First-principles data

With HSE, we obtain for tetragonal Fe1 Mn2 Zn1 (No. 123) (remark: doubtful: it relaxed to a cell whose proportions differ from the given one's by over 8%) a transverse speed of sound in a polycrystal of 2.919 km/s and an elastic Debye temperature of 391.6 K.
Calculations on monoclinic S3 Sb6 Se2 Te4 (No. 8) (at 1.5 GPa) with PET-OMat-S+D3(BJ) (machine-learned potential) yield a volume of 27.1 Å³ per atom.
Calculations on rhombohedral Mo4 Se3 (No. 166) with r²SCAN (remark: doubtful: it includes the strain energy of another functional's geometry) yield a formation energy of 0.10 eV per atom.
Calculations on orthorhombic Ba1 Cd2 F6 (No. 71) with GGA-PBEsol yield a static dielectric constant of 10.6.
With HSE, we obtain for monoclinic Be3 Hg2 Se3 Te2 (No. 8) an electron effective mass of 0.17 electron masses.
With r²SCAN, we obtain for hexagonal Cd1 Zr2 (No. 194) (cell parameters taken from Zr2In) a mean distance to the nearest neighbour of 2.957 Å and a mean distance from the Cd site to its 11 nearest neighbours of 3.142 Å.
With DFT-LDA, we obtain for Ba2Ca4P2SbAs (I4mm) an electron effective mass of 0.29 electron masses.
Calculations on cubic Al1 Ge1 W6 (No. 200) with MACE-MPA-0 (machine-learned potential) yield a lowest optical phonon at the zone centre (negative if imaginary) of 88.66 cm⁻¹.
With GGA-PBEsol, we obtain for monoclinic ordered Cd0.2Mg0.8S0.4Te0.6 (No. 8) an electron effective mass of 0.18 electron masses.
In the lab, ScP (Fm-3m) shows a volume of 18.74 Å³/atom (diffraction). With PET-OMAD-S (machine-learned potential), we obtain for rock salt scandium phosphide a volume of 18.0 Å³ per atom.
With r²SCAN, we obtain for cubic Ba1 Pd1 Y3 (No. 221) (remark: without LO-TO splitting) a highest zone-center phonon of 187 cm⁻¹.
With GGA-PBEsol, we obtain for monoclinic Ag2 Au4 Ca3 Mg3 (No. 8) a volume of 21.5 Å³ per atom.
Calculations on Nb2RuNi (P4/mmm) with r2SCAN+rVV10 yield a theoretical band gap of 0.00 eV.
With HSE06+D3(BJ), we obtain for HfZrS4 (P-3m1) a theoretical band gap of 1.69 eV.
With DFT-LDA, we obtain for tetragonal ordered RbNaSe0.5Te0.5 (No. 99) a bulk modulus of 23 GPa.
With rVV10, we obtain for rhombohedral ordered BiInS0.5Te2.5 (No. 160) (remark: without LO-TO splitting) a highest zone-center phonon of 191 cm⁻¹.